We ran r²SCAN+rVV10 on TlBiFe2O5 (#123) and found that its calculated density is 8.57 g/cm3 and its cohesive energy E_c is 4.63 eV/atom. When Zr5FeSn2 (#140) is calculated with r²SCAN, the ΔH_f is -0.43 eV/atom. We ran HSE on Zn3(SO4)2(TeO3) (P1) and found that its theoretical bandgap energy is 5.80 eV. When BaSrIrH5 (#129) is calculated with r²SCAN, the ΔH_f is -0.68 eV/atom. When PmMg12Cd2SnBi9 (#2) (no spin) is calculated with r²SCAN, the mean atomic volume is 30.9 A^3/atom. Experimentally, BeSiN2 (Pna21) has a volume of 8.36 Å³/atom (diffraction). When beryllium silicon nitride (BeSiN2) (#11) is calculated with GGA-PBE, the mean atomic volume is 8.8 A^3/atom. We ran r²SCAN on Ba3Bi2TeO9 (#5) and found that its calculated density is 7.35 g/cm3 and its cohesive energy E_c is 4.65 eV/atom. When ordered LiMg0.5Cd0.5As (#115) is calculated with r²SCAN, the mean atomic volume is 20.0 A^3/atom.